First-principles data

Crystal; Symmetry; Theory; Theoretical band gap Eg [eV]; measured
Cu3Ti-type SnCu₃; -; DFT-r2SCAN; 0.00; SnCu3 (Cmcm): band gap = 0 eV (metallic, no gap)
half-Heusler GaLiSi; -; DFT-HSE06; 0.55; -
orthorhombic SnTl₂S₃; Cmcm, orthorhombic; DFT-HSE06; 1.56; SnTl2S3 (monoclinic, C2/m): band gap = 1.44 eV
triclinic sodium orthoplumbate (Na₄PbO₄); P1̄, triclinic; DFT-r2SCAN; 1.81; -
AgGa3As2Se2; P-4m2; DFT-r2SCAN; 0.42; -
rhombohedral Co₈FeHf₃; R3m, rhombohedral; DFT-r2SCAN; 0.00; -
orthorhombic CuAsS; Pbcn, orthorhombic; DFT-HSE06; 0.93; -
triclinic CoAgPO₄; P1̄, triclinic; r²SCAN+U+rVV10; 2.27; -
hexagonal lithium telluride (Li₂Te); P6₃/mmc, hexagonal; DFT-HSE06; 2.78; -
pekovite (SrSi₂B₂O₈); -; DFT-r2SCAN; 6.27; -
monoclinic Al₄SrBaO₈; P2₁, monoclinic; DFT-HSE06; 5.96; -
monoclinic sodium aluminum sulfate (NaAl(SO₄)₂); C2/m, monoclinic; r²SCAN+rVV10; 6.62; -
white phosphorus; P1̄, triclinic; r²SCAN+rVV10; 3.19; band gap = 1.9 eV (fibrous red phosphorus)
FeC6N2H6S2Cl2; C2/c; DFT-HSE06; 3.00; -
Ca3CdO4; Cmmm; DFT-r2SCAN; 3.30; -
tetragonal Mn₂MgS₄; I4₁/amd, tetragonal; DFT-HSE06; 0.93; -
orthorhombic ScTe₅; Cmcm, orthorhombic; rev-vdW-DF2; 0.00; -
KSrCeSbO6; F-43m; DFT-r2SCAN; 2.34; -
bismuthinite (bismuth sulfide); Pnma, orthorhombic; DFT-HSE06; 1.98; band gap = 1.3 eV (orthorhombic)
Gd2AgTl; Fm-3m; DFT-r2SCAN; 0.00; -
hexagonal calcium monophosphide (CaP); P6̄2m, hexagonal; r²SCAN+rVV10; 0.57; -
rhombohedral CdHgSeS; R3m, rhombohedral; r²SCAN+rVV10; 0.15; -
bunsenite (nickel oxide); -; r²SCAN+U+rVV10; 3.45; band gap = 4.0 eV (NaCl type, approximate experimental value)
cubic Ga₄GeS₄; Pa3̄, cubic; DFT-HSE06; 2.87; -
tetragonal Sn₂MgBaO₆; P4/mmm, tetragonal; DFT-HSE06; 2.94; -
tetragonal VMg₄O₅; I4/m, tetragonal; DFT-HSE06; 3.25; -
orthorhombic Nb₂BiO₆F; Imma, orthorhombic; DFT-HSE06; 3.55; -
infinite-layer CuCaO₂; -; DFT-r2SCAN; 0.20; band gap = 1.5 eV
orthorhombic Sn₂Ti₃O₁₀; Cmm2, orthorhombic; DFT-HSE06; 3.40; -
monoclinic diphosphorus tetrachloride (P₂Cl₄); P2₁/c, monoclinic; DFT-HSE06; 2.92; -
alpha-ferric oxide; R3̄c, rhombohedral; DFT-HSE06; 3.43; band gap = 2.2 eV (hematite, direct)
rhombohedral CdMgO₂; R3̄m, rhombohedral; DFT-r2SCAN; 2.06; -